Computed values

A sheet of GeAsSe (+2% biaxial strain in its plane) was studied in HSE06+D3(BJ), where its calculated band-gap energy equals 2.62 eV. HfTaN2 (P-6m2) was studied in r²SCAN+rVV10, where its calculated band-gap energy equals 0.00 eV. Within PET-OMat-S (machine-learned potential), SrBiFeMnO$_6$ (R3) (-4.5% uniaxial strain along [0001], other dimensions held) is found to have an E$_{strained}$ − E$_{unstrained}$ of 18.26 meV per atom and a uniaxial stress σ (positive in tension) of -11.24 GPa. Experiment gives unstrained C (P63/mmc) a volume of 5.56 Å³/atom (diffraction). Within non-SCC DFTB (tight binding), lonsdaleite (C) (P63/mmc) (+1.6% biaxial strain in the (0001) plane) is found to have a volume of 5.9 Å³ per atom. Measurements on unstrained TiO2 (anatase, I41/amd) find an electronic permittivity of 6.25 (single crystal, from square of refractive index) and a refractive index of 2.55 (in air). anatase TiO2 (I41/amd) (+3% shear strain between [110] and [001]) was studied in GGA-PBEsol, where its average ε$_∞$ equals 6.717 and its isotropically averaged refractive index n(λ → ∞) equals 2.592. Within DFT-LDA, a sheet of Ti2Sn2S7Se (+3.2% uniaxial strain along a shortest lattice vector) (remark: doubtful) is found to have an E$_{strained}$ − E$_{unstrained}$ of 6.473 meV per atom. Within GGA-PBE, Ir$_2$Au$_2$Ga$_3$Si$_3$ (Pm) (on the lattice of Ir2Au2Ga3Al3) is found to have a mean density of states in a window of roughly ±0.2 eV centred on E$_F$ of 0.333 states/eV per atom. Within r²SCAN, B2 cobalt aluminide (Pm$\bar{3}$m) (on the lattice of CoFe) is found to have a net magnetization of 0.03 μB per atom. In$_2$Al$_3$AsSb$_4$ (Imm2) (on the lattice of Ga2Al3AsSb4) was studied in GGA-PBE, where its electron effective mass m* equals 0.10 m0. Ta2O5 (Pmmn) was studied in GGA-PBEsol, where its relative energy E$_{rel}$ (reference: Cm structure) equals -29.24 meV per atom. KSr$_2$V$_3$O$_{10}$ (P4/mmm) was studied in PBE+U, where its E$_{form}$ equals -2.67 eV per atom. Within rev-vdW-DF2, ZrSSe (P3m1) is found to have a C33 of 41.18 GPa and a C44 of 11.46 GPa. germanium monoselenide (P6$_3$mc) was studied in GGA-PBE, where its relative energy E$_{rel}$ (reference: R3m structure) equals 112.6 meV per atom. GeSi$_2$O$_6$ (C2) was studied in HSE06@PBE, where its calculated minimum vertical band gap equals 6.853 eV. A sheet of VSnSe$_4$ was studied in GGA-PBEsol (remark: doubtful), where its DOS spin polarization near E$_F$ equals 50.58 % and its largest single-site spin moment (m$_{max}$) equals 0.840 μB. Within rev-vdW-DF2, MoSeTe (P$\bar{6}$m2) (-1% biaxial strain in the (0001) plane) (remark: without LO-TO splitting) is found to have a top zone-centre optical mode of 334 cm^-1. Within GGA-PBE, beta-Zn2V2O7 (C2/m) (at 3 GPa) is found to have a longest O–neighbour distance in the first coordination sphere of 1.760 Å and a volume change of -5.888 %. VNbO$_4$ (Cmmm) (+2% biaxial strain in the (010) plane) was studied in vdW-DF-cx, where its mean density of states in a window of roughly ±0.2 eV centred on E$_F$ equals 0.592 states/eV per atom, its DOS spin polarization near E$_F$ equals 84.38 % and its largest single-site spin moment (m$_{max}$) equals 1.539 μB. Co$_3$PtSi$_8$ (Cmmm) was studied in SevenNet-l3i5 (machine-learned potential), where its G$_{Hill}$ equals 32.24 GPa and its modulus of elasticity (Hill average) equals 90.73 GPa. layered lithium cobaltate (+1% biaxial strain in the (0001) plane) was studied in vdW-DF2, where its E$_{strained}$ − E$_{unstrained}$ equals 2.102 meV per atom and its mean biaxial stress (tension positive) equals 3.535 GPa. Experiment gives Sn (Fd-3m) a volume of 34.19 Å³/atom (diffraction). α-Sn (Fd-3m) was studied in GFN1-xTB (tight binding), where its volume equals 34.4 Å³ per atom. Within GGA-PBEsol, MnCuTi$_2$O$_6$ (R3) is found to have a volumetric mass density of 5.119 g/cm3, a nearest-neighbor distance averaged over all atoms of 1.910 Å, a unit cell dimension a of 5.017 Å, a lattice parameter c of 13.85 Å and a mean bond length between the Cu site and its 6 nearest neighbours of 2.171 Å. Pb$_2$STe (Pmm2) was studied in r²SCAN (remark: doubtful), where its direction-averaged hole mass m$_h$ (harmonic mean) equals 0.145 m0. matlockite-type BaFI (P4/nmm) was studied in GGA-PBE, where its calculated minimum vertical band gap equals 4.033 eV.